First-principles data

Task: estimate the DFT-HSE06 result for DyAgSe2 (I41md) (remark: 4f levels left out).
Answer: calculated E_g (direct) 2.47 eV and calculated E_g (with SOC) 1.42 eV

Task: estimate the r²SCAN+rVV10, for its lowest face result for Ba3HgIn (Cmcm).
Answer: surface formation energy per unit area 0.30 J/m² and work function 2.52 eV

Task: estimate the DFT-r2SCAN result for face-centered cubic Pd (211).
Answer: surface energy σ 1.76 J/m²
Experimentally, Pd (fcc, Fm-3m) has a mean surface energy of 2.1 J/m².

Task: estimate the DFT-r2SCAN result for Pd5ZnSe (P4/mmm).
Answer: magnetization M 0.00 μB per atom

Task: estimate the G0W0 with the Bethe-Salpeter equation (from r²SCAN) result for cubic LaAlO3 (Pm-3m).
Answer: lowest zero-momentum exciton energy E_X (G0W0/BSE) 5.29 eV and calculated exciton binding energy E_b accounted for in the optical band gap 0.30 eV

Task: estimate the DFT-HSE06 result for orthorhombic GdScO3.
Answer: calculated band gap 6.18 eV

Q: What does r²SCAN, against HSE06's band edges give for H in an interstitial position in Ge3Si (P-4m2)?
A: The donor depth below E_c is 0.55 eV, the depth of the defect's deepest level from the nearer band edge is 0.36 eV, the acceptor ionization energy ΔE_A from the valence band edge is 0.36 eV and the E_f(H_i⁺, E_F = E_VBM) is 1.81 eV.

Task: estimate the DFT-r2SCAN result for Er2Zr3Sn4 (P63/mcm).
Answer: average volume per atom 23.8 Å^3/atom

Q: What does a learned potential, in random cells that it relaxed and DFT didn't give for Ga2GeTe (I-42d) (pair: Ge Te)?
A: The MLIP ordering energy (MLIP-relaxed cells, no DFT relaxation) is 56 meV atom⁻¹.

Task: estimate the DFT-r2SCAN result for C in an interstitial position in Co10GaB3 (Fm-3m) (remark: with one B atom pushed out of its site).
Answer: V(host + one C atom) − V(host) 0.6 Å3

Task: estimate the the study of doping limits (r²SCAN+rVV10, against HSE06's band edges) result for SrSc2Te4 (Pnma).
Answer: n-type doping limit below the conduction band minimum -0.24 eV, p-type doping limit above the VBM -0.70 eV and lower of the n-type and p-type doping limits -0.70 eV

Q: What does DFT-r2SCAN give for ScInTe3 (Cmc21)?
A: The bulk modulus is 19 GPa.

Q: What does r²SCAN+rVV10 give for Eu3InO (Pm-3m)?
A: The average volume per atom is 24.9 Å^3/atom.

Task: estimate the DFT-r2SCAN result for Ta2W5 (R-3m).
Answer: electrical resistivity at 300 K 4.8 micro-ohm cm

Q: What does DFT-r2SCAN give for a neutral O vacancy in wolframite NiWO4 (O-rich)?
A: The E_form is 5.20 eV.

Task: estimate the r²SCANh result for Bi17ScIn6O36 (P1).
Answer: formation energy from the elements -1.43 eV per atom

Task: estimate the r²SCANh result for Ag16GeSi7S24 (P1).
Answer: magnetization M 0.00 μB per atom

Q: What does r²SCAN+rVV10 give for Ag3Hg2In3Te8 (P-4)?
A: The mass per unit volume is 6.40 g/cc, the energy relative to the most stable decomposition products is 2 meV atom⁻¹ and the cohesive energy is 2.70 eV per atom.

Q: What does DFT-HSE06 give for Cu2CdGeTe2Se2 (C2)?
A: The calculated E_g (direct) is 0.77 eV and the calculated E_g (with SOC) is 0.64 eV.

Task: estimate the r²SCAN+rVV10 result for Sr9Sn3O2 (P-3m1).
Answer: calculated E_g (direct) 0.18 eV and calculated E_g (with SOC) 0.07 eV

Q: What does DFT (LDA) give for MgZr4N5 (I4/m)?
A: The average volume per atom is 11.3 Å^3/atom.

Task: estimate the DFT-r2SCAN result for MgPt7 (Fm-3m).
Answer: magnetization M 0.00 μB per atom

Q: What does DFT-r2SCAN give for HfZrIr (Pnma)?
A: The mass per unit volume is 12.66 g/cc, the energy relative to the most stable decomposition products is -15 meV atom⁻¹, the cohesive energy is 7.20 eV per atom and the N(E_F) is 0.72 per eV per atom.

Task: estimate the DFT-r2SCAN result for the (20-1) surface of Hf4Zn2O (C2/m).
Answer: WF 3.57 eV

Task: estimate the r²SCAN+rVV10 result for BaAu2Zn2 (I4/mmm).
Answer: calculated band gap 0.00 eV

Q: What does DFT-r2SCAN give for Zn7Ta8VO28 (P1) (remark: the magnetic order is undecided)?
A: The maximum on-site magnetic moment is 2.02 Bohr magnetons, the J_s is 0.06 T and the energy advantage of parallel spin alignment over the best alternative arrangement is 0.0 meV per magnetic atom.

Q: What does r²SCAN+rVV10 give for Sn8Te7S (R3m)?
A: The average volume per atom is 31.3 Å^3/atom.

Task: estimate the DFT-HSE06 result for KCuZrS3 (Cmcm).
Answer: calculated E_g (direct) 1.52 eV and calculated E_g (with SOC) 1.48 eV
As measured, it has an optical gap of 1.4 eV (at an unstated temperature, by diffuse reflectance, on a powder).

Task: estimate the the study of a defect (r²SCAN+rVV10, against HSE06's band edges) result for Cu on Hg's site in Hg2BeTe3 (Cmc21).
Answer: E_f(defect) at E_F = (E_V + E_C)/2 for the most favorable chemical potentials -0.06 eV and defect formation energy E_f (most stable site, E_F at mid-gap, growth conditions favoring the defect) -0.06 eV

Q: What does DFT-r2SCAN give for Rh2HfAl (Fm-3m)?
A: The mass per unit volume is 11.12 g/cc, the energy relative to the most stable decomposition products is 20 meV atom⁻¹, the cohesive energy is 6.28 eV per atom and the N(E_F) is 0.71 per eV per atom.

Task: estimate the r²SCAN+rVV10 result for MgHg2ZnTe4 (I-42m).
Answer: bulk modulus 44 GPa

Q: What does r²SCAN+rVV10 give for alpha-Ti (P63/mmc) (no spin)?
A: The formation energy from the elements is 0.02 eV per atom.